Task: estimate the GGA-PBE result for GeSi13 (R3m) (+1% biaxial strain in the (0001) plane).
Answer: volume 21.0 Å³ per atom

Q: What does GGA-PBEsol give for HgCaOS (No. 186) (+1.6% biaxial strain parallel to (0001))?
A: The volume is 19.7 Å³ per atom.

Q: What does GGA-PBE give for KCl?
A: The calculated band gap is 4.98 eV.
Experiment gives it a band gap of 8.4 eV (rocksalt).

Task: estimate the GGA-PBEsol result for MgBaAg2P2O8 (No. 164).
Answer: volume 12.4 Å³ per atom

Q: What does LDA give for H-phase Ti2CS (P = 8 GPa)?
A: The volume is 11.4 Å³ per atom.
In the lab, Ti2CS (P63/mmc) at ambient pressure shows a volume of 12.49 Å³/atom (diffraction).

Q: What does LDA give for InCdYO4 (No. 160) (remark: doubtful)?
A: The hole mass (harmonic mean over directions) is 1.868 m_e.

Q: What does LDA give for Tl2TeCl6 (No. 225) (uniaxially strained by -1% along [001])?
A: The calculated smallest direct gap is 2.398 eV.

Q: What does r²SCAN give for Ru2FePtO6 (No. 65)?
A: The largest spin moment on one atom is 3.670 μB.

Task: estimate the PET-MAD-S 1.6 (machine-learned potential) result for AlGa2N2Sb (No. 8).
Answer: lowest optical phonon at the zone centre (negative if imaginary) 88.26 cm⁻¹

Task: estimate the CHGNet 0.3.0 (machine-learned potential) result for CoMnB4 (No. 25) (+2.4% biaxial strain parallel to (001)).
Answer: volume 8.1 Å³ per atom

Task: estimate the rev-vdW-DF2 result for SnGe4STe4 (No. 160) (+1.5% biaxial strain parallel to (11-20), zero out-of-plane strain).
Answer: mean electron mass 0.29 electron masses

Task: estimate the r2SCAN0 result for AlGaIn2P4 (No. 25).
Answer: calculated band gap 2.94 eV
Experiment gives Al0.25Ga0.25In0.5P (alloy, F-43m) a band gap of 2.25 eV (disordered alloy, at direct-indirect crossover composition).